At the r2SCAN + spin-orbit coupling level, positive charge carriers (holes) in tetragonal Ta2Co2AlSb (I-42d) (remark: The undoped crystal's own electrons and holes change the coefficient by 10 μV/K or more up to 10¹⁹ per cm³ at 900 K, and the second set's often at heavier doping and lower temperature too. Those values hang on the gap, and on giving electrons and holes the same relaxation time. HSE06 gives these bands a gap of 1.31 eV) shows a Seebeck coefficient at 900 K (doping 1e+18 per cm³) of 319 μV/K, a Seebeck coefficient at 900 K (doping 1e+19 per cm³) of 597 μV/K, a Seebeck coefficient at 900 K (doping 1e+20 per cm³) of 412 μV/K and a Seebeck coefficient at 900 K (doping 1e+21 per cm³) of 229 μV/K.
At the DFT (r2SCAN) level, tetragonal Ba4SrAu2O8 (I4/mmm) shows an electron Frohlich coupling of 3.33, an electron polaron binding of 118 meV, an electron polaron mass of 1.5 m_e, a hole Frohlich coupling of 5.33, a hole polaron binding of 196 meV and a mean longitudinal polar phonon of 34 meV.
At the DFT (r2SCAN) level, Ag5BS4 (Pmmn) shows a mean phonon frequency (Ag) of 83 cm-1, a mean phonon frequency (B) of 555 cm-1 and a mean phonon frequency (S) of 256 cm-1.
According to r2SCAN+rVV10, rhombohedral MnPSe3 (manganese selenophosphate) (R-3) (remark: without LO-TO splitting) has a top optical phonon of 484 cm-1. Measurements on it find a highest zone-centre phonon of 506 cm⁻¹ (rhombohedral layered, paramagnetic, 90 K, Raman spectroscopy).
According to r2SCAN + spin-orbit coupling, positive charge carriers (holes) in beta-LiAsSe2 (remark: The undoped crystal's own electrons and holes change the coefficient by 10 μV/K or more up to 10¹⁹ per cm³ at 900 K, and the second set's often at heavier doping and lower temperature too. Those values, of which some even have their sign reversed, hang on the gap, and on giving electrons and holes the same relaxation time. r2SCAN usually makes a gap too narrow. HSE06 gives these bands a gap of 1.21 eV) has a Seebeck coefficient at 600 K (doping 1e+18 per cm³) of 682 μV/K, a Seebeck coefficient at 600 K (doping 1e+19 per cm³) of 488 μV/K, a Seebeck coefficient at 600 K (doping 1e+20 per cm³) of 295 μV/K and a Seebeck coefficient at 600 K (doping 1e+21 per cm³) of 132 μV/K.
At the r2SCAN+rVV10 level, rhombohedral BiAsTeSe2 (R3m) (calculated at 300 K) shows a lattice thermal conductivity within one 100 nm grain (a) of 1.5 W/(m K), a lattice thermal conductivity within one 100 nm grain (b) of 1.5 W/(m K) and a lattice thermal conductivity within one 100 nm grain (c) of 0.35 W/(m K).
At the r2SCAN + spin-orbit coupling level, electron carriers in cubic Zr3N4 (trizirconium tetranitride) (Fd-3m) (remark: The undoped crystal's own electrons and holes change the coefficient by 10 μV/K or more up to 10¹⁸ per cm³ at 900 K, and the second set's often at heavier doping and lower temperature too. Those values hang on the gap, and on giving electrons and holes the same relaxation time. r2SCAN usually makes a gap too narrow. HSE06 gives these bands a gap of 1.59 eV) shows a highest power factor over relaxation time (300 K) of 5.5 ×10¹⁰ W/(m K² s), a highest power factor over relaxation time (600 K) of 15 ×10¹⁰ W/(m K² s) and a highest power factor over relaxation time (900 K) of 28 ×10¹⁰ W/(m K² s).
At the r2SCAN+U level, rhombohedral ZnMoO2 (R-3m) shows a net moment of 0.0 μB/atom.